## Sc8In7RhF48 (space group No. 148)
r2SCAN meta-GGA results
shear modulus: 24 GPa
Young's modulus: 46 GPa

## GdMnB4 (space group No. 55)
r2SCAN meta-GGA results
volume: 9.8 Å³/atom
expt.: volume 9.87 Å³/atom (diffraction)

## CuGa3As2Te2 (space group No. 5)
HSE06 hybrid DFT results
theoretical band gap: 1.00 eV

## PrMg5 (space group No. 191), fluorine interstitial
r2SCAN meta-GGA results
remark: 4f moments left out
binding energy of one added F atom: 4.55 eV
volume that one added F atom takes up: 9.1 Å³
change of the cell's net moment with one F atom added: 0.00 μB